At the HSE06@PBE level, LiBaBi [P6̄2m, hexagonal] (+2% uniaxial strain along [0001], other dimensions held) shows a calculated direct band gap of 1.087 eV.
As measured, AgBr (Fm-3m) has a volume of 24.07 Å³/atom (diffraction). According to PBEsol+D3(BJ), silver bromide [F4̄3m, cubic] has a volume per atom of 27.9 Å3/atom.
According to LDA, BaCaF₄ [P4/mmm, tetragonal] (+3% biaxial strain in the (001) plane) has a strain energy of 11.63 meV/atom and a half-trace of the in-plane stress tensor (compression negative) of 3.925 GPa.
At the MACE-MPA-0 (machine-learned potential) level, bixbyite manganese(III) oxide [Ia3̄, cubic] (+0.75% uniaxial strain along [001]) shows a strain energy of 0.238 meV/atom and an axial stress under uniaxial loading (tensile positive) of 1.038 GPa.